Simulation summary

According to PET-OMat-S (machine-learned potential), MgPb₂HgTe₄ (Pm) has a volume per atom of 37.5 Å³/atom. According to optB86b-vdW, MgVRh₂ (P4/mmm) has a density of electronic states g(E) within roughly 0.2 eV on either side of the Fermi level of 1.008 states/eV per atom and a Fermi-surface average of v_F of 3.272 10⁵ m/s. According to SevenNet-0+D3(BJ) (machine-learned potential), TlBiCl6 (P312) has an elastic modulus C44 of 2.80 GPa and a polycrystalline Poisson's ratio ν (Hill average) of 0.316. According to DFT (r2SCAN), Ca₂Fe₂Ge₂C (C2/m) has a volume per atom of 16.6 Å³/atom. At the PET-OMAD-S (machine-learned potential) level, Sc₂MoB₆ (P6/mmm) shows a volume per atom of 9.2 Å³/atom. At the r2SCAN+D3(BJ) level, Al₃InSe₈ (Cm) shows a mean nearest-neighbour (NN) distance of indium for a coordination number of 5 of 2.678 angstrom and a mean nearest-neighbour (NN) distance of aluminum for a coordination number of 5 of 2.546 angstrom. According to PET-OMat-S (machine-learned potential), PbSn₄Te₅ (R3̄m) has a Hill-averaged shear modulus G_H of 20.35 GPa, a Young's modulus (Voigt–Reuss–Hill average) of 52.11 GPa, an elastic modulus C11 of 65.42 GPa, an elastic modulus C12 of 19.63 GPa, an elastic modulus C13 of 32.93 GPa and an elastic modulus C33 of 54.43 GPa. According to PET-OMat-S (machine-learned potential), NbLiCu4 (F-43m) has a speed of sound (longitudinal, polycrystalline) of 4.938 km s⁻¹, a shear sound speed (polycrystalline) of 2.588 km s⁻¹ and a Debye temperature from elastic constants of 362.9 K. According to DFT (PBEsol), LaScRu (P4/nmm) has a wavenumber of the lowest-lying optical phonon at the Brillouin zone centre (negative if imaginary) of 78.49 1/cm, a 300 K lattice-scattering resistivity in the basal plane of 54.42 μΩ-cm, a phonon-limited resistivity along the c axis at 300 K of 44.31 μΩ-cm, an EPC constant λ of 0.377 and an average distance an electron travels between collisions at 300 K of 4.053 nm. According to DFT (r2SCAN), SrTiP₂O₈ (P3̄) has a wavenumber of the lowest-lying optical phonon at the Brillouin zone centre (negative if imaginary) of 69.18 1/cm. According to DD-RSH-CAM, Be₂Mg₂OTe₃ (P4̄m2) has a calculated energy band gap of 2.14 eV. According to DFT (r2SCAN), YSc₂In₃Te₄S₂ (C2) has a conduction-band effective mass of 1.07 mₑ. At the DFT (PBEsol) level, CuAsS₂ (Pnma) shows a volume per atom of 18.3 Å³/atom. At the SevenNet-l3i5 (machine-learned potential) level, Sr₂PtH₄ (I4/mmm) (+2% isotropic strain within the (001) plane) (remark: without LO-TO splitting) shows a highest optical phonon frequency at Γ of 2084 1/cm. At the MACE-MPA-0+D3(BJ) (machine-learned potential) level, Sb₂OSe₂ (C2/m) shows a wavenumber of the lowest-lying optical phonon at the Brillouin zone centre (negative if imaginary) of 41.17 1/cm. At the MACE-MPA-0 (machine-learned potential) level, VCr3B8 (P6/mmm) shows an elastic modulus C44 of 161.0 GPa, a max. Γ phonon freq. (computed cell) of 943.7 1/cm, a mixing energy relative to VB₂ and CrB₂ in the P6/mmm structure of -15.61 meV atom⁻¹, a polycrystalline Poisson's ratio ν (Hill average) of 0.196, a speed of sound (longitudinal, polycrystalline) of 9.862 km s⁻¹ and a shear sound speed (polycrystalline) of 6.066 km s⁻¹. At the MACE-MPA-0 (machine-learned potential) level, Ba₂LaZrO₆ (C2/m) (-1.6% [010] uniaxial strain) (remark: without LO-TO splitting) shows a highest optical phonon frequency at Γ of 630 1/cm. At the DFT (PBEsol) level, YGa2AlN4 (Pm) shows a shear sound speed (polycrystalline) of 3.502 km s⁻¹ and a Debye temperature from elastic constants of 502.4 K. According to DFT (r2SCAN), CdP2 (Pna21) (+2.4% biaxial strain in the (001) plane, other dimensions held) has a wavenumber of the lowest-lying optical phonon at the Brillouin zone centre (negative if imaginary) of 57.67 1/cm. According to PBEsol+SOC, CoNiCu (P4mm) has a density of electronic states g(E) within roughly 0.2 eV on either side of the Fermi level of 1.108 states/eV per atom, a maximum atom-resolved spin moment of 1.673 μ_B and a maximum on-site orbital magnetic moment (absolute value) of 0.093 μ_B. According to PET-MAD-S 1.6+D3(BJ) (machine-learned potential), HfTi₂S₆ (P3̄1m) (-1.5% isotropic strain within the (0001) plane) has an E_strained − E_unstrained of 4.852 meV atom⁻¹ and an average in-plane stress (tensile positive) of -2.628 GPa. According to DFT (r2SCAN), Sn₃Ge₈Pb (P3m1) (-2.25% isotropic strain within the (112̄0) plane) has an out-of-plane strain ε_⊥ for the (112̄0) orientation of 1.240 %. At the DFT (PBEsol) level, Ba3Ti2S6 (I4/mmm) (-1% biaxial strain in the (001) plane) shows an a of 4.672 angstrom, a lattice parameter c of 24.40 angstrom, a D_calc of 4.364 g/cc, a ⟨d_NN⟩ of 2.550 angstrom, a shortest Ba nearest-neighbour distance of 3.117 angstrom and a longest Ba–X distance (X = first-shell neighbor) of 3.762 angstrom. According to hybrid DFT (HSE06), Ba₂AlSbO₆ (Fm3̄m) has a calculated lowest direct bandgap of 3.426 eV, a Hill-averaged shear modulus G_H of 101.3 GPa, a Young's modulus (Voigt–Reuss–Hill average) of 252.6 GPa, an elastic modulus C11 of 246.4 GPa, an elastic modulus C12 of 126.0 GPa and an elastic modulus C44 of 143.6 GPa. At the DFT (PBEsol) level, AuSb2 (Pnnm) shows a volume per atom of 25.9 Å³/atom. Experiment gives AuSb2 (Fm-3m) a volume of 24.57 Å³/atom (diffraction). At the DFT (PBEsol) level, Cs3KH4O4 (P1) (remark: without LO-TO splitting) shows a highest optical phonon frequency at Γ of 3331 1/cm. At the hybrid DFT (HSE06) level, YScIn₆ (P4/mmm) (remark: without LO-TO splitting) shows a highest optical phonon frequency at Γ of 187 1/cm. According to DFT (PBEsol), Ta₂Pd₃Ru₃Si₄ (I4/mmm) has a ΔE_f of -0.44 eV per atom. According to DFT (PBEsol), K₅AuAs₂ (R3̄m) (remark: doubtful) has a static dielectric constant ε_0 of 14.9. According to HISS, Cr₃N (P6̄m2) (remark: doubtful) has a volume per atom of 12.4 Å³/atom. According to r2SCAN+D4, Zn₃GaAlS₆ (R3m) has a volume per atom of 19.2 Å³/atom. At the mBJ level, Ba2LaBiO6 (Fm-3m) shows a calculated energy band gap of 3.06 eV. When Ba2LaBiO6 (C2/m) is measured, the band gap is 1.6 eV (optical absorption).